Computed values

## GaMg$_{3}$La$_{4}$ (R$\bar{3}$m, rhombohedral)
DFT (r2SCAN) results
remark: without LO-TO splitting
top zone-centre optical mode: 206 1/cm

## 15R-SiC, +1.6% uniaxial deformation along [11$\bar{2}$0], cell otherwise fixed
DFT (r2SCAN) results
remark: without LO-TO splitting
top zone-centre optical mode: 935 1/cm
experiment: unstrained SiC (15R, R3m): highest zone-centre phonon = 965 cm⁻¹ (Raman)

## ordered Hf$_{0.5}$Zr$_{0.5}$WGe (I4mm, tetragonal), at the lattice parameters of HfZrV$_{2}$Ge$_{2}$
DFT-PBEsol results
remark: without LO-TO splitting
top zone-centre optical mode: 285 1/cm

## AlCaSr$_{2}$ (P4/mmm, tetragonal)
DFT-PBEsol results
remark: without LO-TO splitting
top zone-centre optical mode: 190 1/cm

## LuLaCdSiO$_{6}$ (R3, rhombohedral)
SevenNet-0 (machine-learned potential) results
remark: without LO-TO splitting
top zone-centre optical mode: 695 1/cm

## In$_{3}$Mo$_{2}$Sb (Fmm2, orthorhombic)
hybrid DFT (HSE06) results
remark: without LO-TO splitting
top zone-centre optical mode: 244 1/cm

## VF$_{5}$ (P4/n, tetragonal), pressure: 1.5 GPa
SevenNet-l3i5+D3(BJ) (machine-learned potential) results
remark: without LO-TO splitting
top zone-centre optical mode: 767 1/cm

## BiIr2SbTi2 (P-4m2), on the lattice of Hf2Ir2BiSb
optB88-vdW results
remark: without LO-TO splitting
top zone-centre optical mode: 222 1/cm

## B20 NiSi (P2$_{1}$3, cubic)
HSE12s results
remark: without LO-TO splitting
top zone-centre optical mode: 386 1/cm
experiment: NiSi (Pnma): highest zone-centre phonon = 398 cm⁻¹ (film, Raman scattering at room temperature)

## In$_{3}$RhPd$_{2}$ (P$\bar{3}$m1, trigonal)
hybrid DFT (HSE06) results
remark: without LO-TO splitting
top zone-centre optical mode: 160 1/cm

## ordered In$_{0.625}$Al$_{0.375}$As (R3m, rhombohedral)
DFT (r2SCAN) results
remark: without LO-TO splitting
top zone-centre optical mode: 374 1/cm

## Zr$_{4}$YO$_{9}$ (P1, triclinic), pressure: 2.5 GPa
DFT (r2SCAN) results
remark: without LO-TO splitting
top zone-centre optical mode: 660 1/cm